When unstrained GaN (P63mc) is measured, the hole mass is 0.6 m_e (density-of-states). Within r2SCAN+D3(BJ)-ATM, GaN ((0001) biaxial strain, ε = -1.5%) is found to have a harmonic average of the effective mass of holes over crystal directions of 0.481 m_0, an E(ε) − E(0) of 7.464 meV/atom and an average in-plane stress (σxx + σyy)/2 (tensile > 0) of -7.221 GPa.
AgCuAl2 in R3m (-2% biaxial strain in the (11-20) plane) was studied in EAM (force field), where its E(ε) − E(0) equals 6.571 meV/atom and its average in-plane stress (σxx + σyy)/2 (tensile > 0) equals -3.332 GPa.
NaCs2SbCl6 double perovskite in Fm-3m was studied in r²SCAN, where its calculated band-gap energy equals 3.40 eV.
orthorhombic ordered CdS0.5Se0.5 in I2_12_12_1 ((001) biaxial strain, ε = -1%) was studied in Stillinger-Weber (force field), where its volume equals 25.9 Å^3/atom.
Within revPBE+D3(BJ), rhombohedral BiKO2 in R-3m (with the lattice vectors of RbBiO2) is found to have a harmonic average of the effective mass of holes over crystal directions of 2.778 m_0.
Within PET-OMat-S (machine-learned potential), InGaAs2 in P3m1 is found to have a volume of 26.8 Å^3/atom.
orthorhombic GeSnSSe in Amm2 (under 6 GPa pressure) was studied in r²SCAN, where its lattice constant a equals 3.906 Å, its cell length b equals 3.961 Å, its length of lattice vector c equals 10.87 Å, its D_calc equals 5.972 g cm⁻³, its average nearest-neighbor distance equals 2.529 Å and its mean Ge-site bond distance (CN = 5) equals 2.690 Å.
Within PBE+D3(BJ), InGaS2 in R3m is found to have a D_calc of 4.348 g cm⁻³, an average nearest-neighbor distance of 2.445 Å, a lattice constant a of 3.730 Å, a length of lattice vector c of 23.65 Å and a mean S-site bond distance (CN = 3) of 2.445 Å.
Sn3Ge2Si in Cm was studied in GGA-PBEsol, where its electronic density of states near the Fermi level (within about 0.2 eV) equals 0.069 states/eV per atom.
Within rev-vdW-DF2, rhombohedral Pt3Fe2 in R-3m (FM state) is found to have a calculated band-gap energy of 0.00 eV.
Within rev-vdW-DF2, SnHgS2 in P4mm is found to have a volume of 24.7 Å^3/atom.
Within PET-OMat-S (machine-learned potential), orthorhombic Al9Nb2TaTi4 in Pmmm ((010) biaxial strain, ε = +1%) is found to have an E(ε) − E(0) of 2.202 meV/atom and an average in-plane stress (σxx + σyy)/2 (tensile > 0) of 2.181 GPa.
rhombohedral ordered Ga0.5Al1.5O3 in R-3 (ordered, space group R-3, 12% unlike pairs) was studied in GGA-PBEsol (remark: doubtful: it includes the strain energy of another functional's geometry), where its energy per atom referenced to the R3 atomic arrangement equals 1.350 meV/atom.
Within EAM (force field), rhombohedral Al7Mo6 in R-3m (+0.8% axial strain in the [11-20] direction) is found to have a volume of 16.3 Å^3/atom.
cubic Ag6ZnCl8 in Fm-3m was studied in PET-OMat-S (machine-learned potential) (remark: without LO-TO splitting), where its top zone-centre optical mode equals 208 cm⁻¹.
tetragonal SnCdSb2 in I-42d was studied in GGA-PBEsol, where its volume equals 34.3 Å^3/atom.
monoclinic Sn2NiCu4Ag in Pm was studied in MACE-MPA-0 (machine-learned potential), where its volume equals 14.9 Å^3/atom.
ZrTi2VO8 in Cmm2 was studied in PET-OMat-S (machine-learned potential) (remark: without LO-TO splitting), where its top zone-centre optical mode equals 763 cm⁻¹.
orthorhombic WTaO4 in Cmmm was studied in GGA-PBEsol, where its electronic density of states near the Fermi level (within about 0.2 eV) equals 0.444 states/eV per atom.
O1-NiO2 in P-3m1 ((0001) biaxial strain, ε = -1.5%) was studied in PET-OMAD-S+D3(BJ) (machine-learned potential), where its E(ε) − E(0) equals 5.744 meV/atom and its average in-plane stress (σxx + σyy)/2 (tensile > 0) equals -6.477 GPa.
Within GGA-PBEsol, tetragonal AgTi2 in I4/mmm ((001) biaxial strain, ε = +2%) is found to have an electronic density of states near the Fermi level (within about 0.2 eV) of 0.569 states/eV per atom, an average electron speed at the Fermi level of 3.731 10⁵ m/s, an E(ε) − E(0) of 2.713 meV/atom and an average in-plane stress (σxx + σyy)/2 (tensile > 0) of 1.486 GPa.
In the lab, VC (Fm-3m) shows a volume of 9.14 Å³/atom (diffraction). Within SevenNet-0 (machine-learned potential), rocksalt VC in Fm-3m is found to have a volume of 9.0 Å^3/atom.
Within HSE03, trigonal SnHfS2Se2 in P3m1 is found to have a calculated band-gap energy of 1.16 eV.
orthorhombic CSi7 in Amm2 ((100) biaxial strain, ε = +2.4%) was studied in MEAM (force field), where its volume equals 18.3 Å^3/atom.
Within SevenNet-0 (machine-learned potential), orthorhombic LiAsCr4O8 in Imm2 (remark: doubtful) is found to have a minimum optical phonon frequency ω_min at the Γ point (imaginary modes negative) of 141.4 cm⁻¹.
Experimentally, TiCdO3 (R-3) has a band gap of 4.03 eV (film, 174.85 nm, UV-Vis transmission). Within LDA, ilmenite TiCdO3 ((0001) biaxial strain, ε = -1%) is found to have a calculated band-gap energy of 2.97 eV.
Within GGA-PBEsol, monoclinic ordered In0.5Ga0.5Sb in Cm (ordered, space group Cm, 39% unlike pairs) (remark: doubtful: it includes the strain energy of another functional's geometry) is found to have an E_f of -0.08 eV/atom.
Within MACE-MPA-0 (machine-learned potential), orthorhombic TaScBa2O6 in Amm2 (remark: without LO-TO splitting) is found to have a top zone-centre optical mode of 735 cm⁻¹.
Within r2SCAN+D4, rhombohedral Bi3SbSe3Te3 in R3m is found to have a harmonic average of the effective mass of holes over crystal directions of 0.440 m_0.
trigonal La2NAs in P3m1 was studied in PET-OMat-S (machine-learned potential), where its E_f equals -1.07 eV/atom.
rutile ZnF2 in P42/mnm (+3% uniaxial strain along [001]) was studied in GGA-PBE, where its ε(0) equals 8.7.
monoclinic Nb3AsP2 in Cm (ordered, space group Cm, 42% unlike pairs) was studied in GGA-PBEsol (remark: doubtful: it includes the strain energy of another functional's geometry), where its energy difference ΔE with respect to the Cm arrangement having 25% dissimilar-atom pairs equals 4.148 meV/atom.